Within r2SCAN+rVV10, Y$_2$Cu$_2$Ga in Cmmm is found to have a density of states within about 0.2 eV of the Fermi level of 0.598 states/eV per atom.

Within HISS, Ta$_3$Cu$_2$ in I4/mmm is found to have a calculated band gap of 0.0 eV.

TaB$_2$F$_8$ in C2/m was studied in rev-vdW-DF2, where its formation energy equals -2.3 eV per atom.

Within HSE, BeZn$_4$SeTe$_4$ in Imm2 ((100) plane strained biaxially by +1.5%, remaining dimensions unchanged) is found to have a calculated band gap of 2.2 eV.

GaBr$_2$ in C2/m was studied in HSE06+D3, where its volume equals 35 Å³ per atom.

SrAg$_2$GeS$_4$ in I222 was studied in PET-OMat-S (machine-learned potential), where its volume equals 23 Å³ per atom.

Ba2IrZnN in P4/mmm (-2% uniaxial strain along [110]) was studied in r²SCAN, where its density of states within about 0.2 eV of the Fermi level equals 0.435 states/eV per atom, its energy relative to the unstrained cell equals 1.157 meV/atom and its uniaxial stress, positive in tension equals -0.725 GPa.

Within HSE, Ga$_2$AlN$_3$ in I-4m2 (-0.75% (110) biaxial strain) is found to have a calculated band gap of 3.8 eV. Experiment gives Ga2AlN3 (alloy, P63mc) a band gap of 4.09 eV (film, photoluminescence peak).

Within rev-vdW-DF2, HfRuIrAl in F-43m (keeping the TiRuIrAl lattice) is found to have a lowest optical phonon at the zone centre (negative if imaginary) of 199.7 cm⁻¹.

Ti$_4$ZnC$_2$P in P-6m2 was studied in HSE, where its density of states within about 0.2 eV of the Fermi level equals 0.441 states/eV per atom.

Li$_2$H$_4$O$_2$BrI in Pmm2 (ε_[001] = -0.5%, uniaxial) was studied in GGA-PBEsol (remark: without LO-TO splitting), where its highest zone-center phonon frequency equals 3350 cm⁻¹.

Within r2SCAN+SOC, Ta$_2$NbMo$_5$ in C2/m is found to have a density of states within about 0.2 eV of the Fermi level of 0.481 states/eV per atom.

Within HSE, In$_2$CrN$_3$ in C2/m is found to have a volume of 11 Å³ per atom.

Within LDA (VWN), alpha′-Ag3In in Pm-3m is found to have a density of states within about 0.2 eV of the Fermi level of 0.308 states/eV per atom and a mean Fermi velocity of 11.94 10⁵ m/s.

Ba3Sn2O7 in Cmmm (-1% biaxial strain in the (001) plane) was studied in r²SCAN (remark: doubtful: two programs disagree under PBEsol), where its lattice constant b equals 22.01 Å.

Cs$_6$OTe$_2$ in P-3m1 was studied in r²SCAN, where its lattice constant a equals 8.226 Å, its lattice constant c equals 6.607 Å, its density equals 4.583 g/cm³, its mean distance to the nearest neighbour equals 3.100 Å and its mean distance from Cs to its nearest neighbour equals 2.865 Å.